Computed values

Compound & Space group & Case & Theory & Remark & net magnetic moment μ [μB per atom] & lab value \\
\hline
La2CrMoO8 & C2 & - & DFT (PBEsol) & - & 0.2 & - \\
D019 Mn3Ge & - & - & HISS & - & 3.3 & Mn3Ge (D0_22, I4/mmm): saturation moment per atom 0.23 μB (298 K, composition Mn3.4Ge) \\
Fe3Cd2Si & R-3m, no. 166 & under biaxial strain of +1.6% in the (0001) plane & DFT (PBEsol) & - & 1.0 & - \\
Cu2PtFe & P4mm, no. 99 & - & HSE06 hybrid DFT & - & 0.9 & - \\
Ni3Mo & R-3m, no. 166 & - & DFT-LDA & - & 0.2 & - \\
AlNiRuMn & F-43m, no. 216 & uniaxial strain ε = +0.75% along [001] & WC & - & 1.0 & - \\
CoCrN2 & P63mc & on the lattice of CoMoN2 & MS-PBEl & - & 0.7 & - \\
Co2NiRu5 & I4/mmm & - & r²SCAN+rVV10 & - & 0.4 & - \\
Cu3Ti & I4/mmm, no. 139 & cell parameters taken from TiAl3 & r²SCAN+D3(BJ) & - & 0.2 & - \\
FeNi2HgN & P4/mmm & on the lattice of FeNi2ZnN & LAK & - & 0.5 & - \\
MoKCs2BrF5 & I4mm, no. 107 & - & r²SCAN+D3(BJ)-ATM & - & 0.3 & - \\
PbFe3Ge2 & P-6m2, no. 187 & - & DFT (PBEsol) & - & 0.8 & - \\
gamma′-PtFe3N & - & - & LDA (VWN) & - & 1.6 & saturation moment per atom 1.58 μB (fcc) \\
MnBaAs & P4/nmm, no. 129 & cell parameters taken from BaMnP & HSE06 hybrid DFT & - & 1.3 & - \\
Ti3Mn2Fe & P4/mmm & - & DFT (PBEsol) & - & 0.2 & - \\
Mg3NiO4 & Pm-3m & +3% uniaxial strain along [110] & r2SCAN meta-GGA & - & 0.0 & - \\
TiLa2Te & R-3m, no. 166 & - & v2-sregTM & not the ground state & 0.5 & - \\
PdFe4Zr & F-43m, no. 216 & - & vdW-DF-cx & - & 1.4 & - \\
ErKTe2 & R-3m, no. 166 & - & HSE06 hybrid DFT & - & 0.8 & - \\
Ga2Ti2La & I4/mmm, no. 139 & - & r2SCAN meta-GGA & - & 0.5 & - \\
Ni4RhFe & Amm2, no. 38 & - & r2SCAN meta-GGA & - & 1.1 & - \\
FeCuSb & P4/nmm, no. 129 & - & optB86b-vdW & - & 0.8 & saturation moment per atom 0.5667 μB (polycrystal, 2 K, SQUID magnetometry) \\
Ir10CoNi & I4/mmm & - & HISS & doubtful: the cell isn't fully relaxed & 0.4 & - \\
Ti4NbCo & P4/mmm & +6.75% shear strain between [001] and [100] & DFT (PBEsol) & - & 0.0 & - \\
PbFeCo2 & Fm-3m, no. 225 & - & HSE06 hybrid DFT & - & 1.6 & - \\
L10 NiFe & P4/mmm & +3% uniaxial strain along [100] & DFT-LDA & - & 1.5 & unstrained Fe0.5Ni0.5 (alloy, Fm-3m): saturation moment per atom 1.56 μB (single crystal, 300 K, disordered, volume magnetization) \\
K3MgCoBiO6 & C2 & - & HSEsol & - & 0.2 & - \\
Nb2IrCo3 & R-3m & on the lattice of Zr2IrCo3 & HSE06 hybrid DFT & - & 1.0 & - \\
Mg3Mn3Se4Te2 & P3m1 & - & AM05+U & not the ground state & 1.2 & - \\
LaCo2Al & R-3m & on the lattice of LaPd2Al & DFT (PBEsol) & - & 0.3 & - \\
AgCuAsO4 & I-4 & - & MGGAC & - & 0.1 & - \\
PtIrCaO6 & P312, no. 149 & - & r2SCAN meta-GGA & - & 0.3 & - \\